1. trigonal SiC (carborundum) in P3̄m1, No. 164: r2SCAN volume 10.6 Å³ per atom; vs measured: SiC (R3m): volume = 10.33 Å³/atom (diffraction)
2. antifluorite dirubidium oxide, at 1.5 GPa: WC volume 23.8 Å³ per atom; vs measured: Rb2O (Fm-3m) at ambient pressure: volume = 25.52 Å³/atom (diffraction)
3. hexagonal Y₃NiZn₂Al₃ in P6̄2m, No. 189: SevenNet-l3i5 (machine-learned potential) volume 19.8 Å³ per atom
4. orthorhombic ordered Mo₀.₅W₀.₅Ge₂ in F222, No. 22: r2SCAN volume 15.1 Å³ per atom